According to r2SCAN, As2STe2 (010) (Cm) (3.9 Å film) has an ionization potential (IP) of 5.5 eV.

According to PET-MAD-S 1.6 (machine-learned potential), Zn4Si3GeN8 (P1) has an arithmetic mean of the Voigt and Reuss shear moduli of 116.9 GPa, a Hill-averaged Young's modulus of 292.6 GPa, a maximum zone-centre vibrational frequency of the computational cell of 901.2 cm-1 and an enthalpy of mixing ΔH_mix from the Pna21 end members ZnGeN2 and ZnSiN2 of 4.612 meV atom⁻¹.

At the PBE level, Li2NbSbO6 (R3) shows a theoretical widest DOS gap near the Fermi level EF of 2.658 eV and a theoretical highest occupied to lowest unoccupied eigenvalue gap of 2.658 eV.

At the r2SCAN level, thallium gallium ditelluride (I4/mcm) shows a bulk modulus of 25 GPa.

At the HSE06@PBE level, Li2LuCl5 (100) (I4/m) (4.0 Å film) shows an electron affinity χ of 4.1 eV.

At the PBE+D3 level, the (101) surface of KAlTe2 (I4/mcm) (10.7 Å film) shows an electron affinity χ of 2.8 eV.

According to PBE, a slab cut parallel to the (001) plane of zirconium(IV) carbide (about 12 Å thick, with Nb for the outermost Zr) has an average nearest-neighbor distance of 2.198 Å, a geometric thickness (center to center of the outermost atoms) of 9.219 Å and a nearest-neighbor distance between a substituted site and the rest of the film of 2.031 Å.

At the RPBE level, a two-dimensional crystal of PtTeSe (remark: doubtful) shows an ionization potential (IP) of 4.7 eV.

According to PBEsol, MnP-type chromium(III) phosphide (Pnma) (remark: doubtful: it includes the strain energy of another functional's geometry) has a formation enthalpy of -0.6 eV atom⁻¹. Experiment gives it a formation enthalpy of -124.2 kJ/mol (298.15 K, chemical vapour transport equilibria).

At the LDA level, CuPt-ordered InGaP2 (11-20) (R3m) (4.0 Å film) shows a theoretical band gap of 1.8 eV. In the lab, bulk InGaP2 (CuPt-ordered, R3m) shows a band gap of 1.8 eV (298 K, spontaneously ordered sample, approximate value).

At the PBE+D3(BJ) level, a sheet of TaWSe4 (Cm) (2 layers) shows an energy of cleavage of 0.6 J m-2.

At the PBEsol level, SnSi2Ge3 (100) (I-4m2) (4.0 Å film, hydrogen-capped) shows a z_max − z_min of the non-H nuclei in the slab of 2.135 Å and a d_min (non-H atoms only) of 2.376 Å.

According to LDA, Nb_W in WSiC2 (P6_3mc) (1 in 8) (remark: doubtful: it includes the strain energy of another functional's geometry) has a substitutional energy of -0.7 eV.

According to WC, P_N (next to 6 Mo) in WMo3N4 (P-3m1) (1 in 16) has a N(E) within ~0.4 eV of EF of 0.414 states/eV per atom.

According to PBEsol, Ga3P2As (P3m1) has a length of lattice vector a of 3.896 Å, a cell parameter along the c axis of 9.544 Å, a mass density of 4.580 g/cm³, an average nearest-neighbor distance of 2.367 Å and a smallest interatomic separation of 2.351 Å.

At the PBEsol level, O_i^{0} in cubic indium mononitride (32-atom cell) shows a theoretical highest occupied to lowest unoccupied eigenvalue gap of 0.000 eV.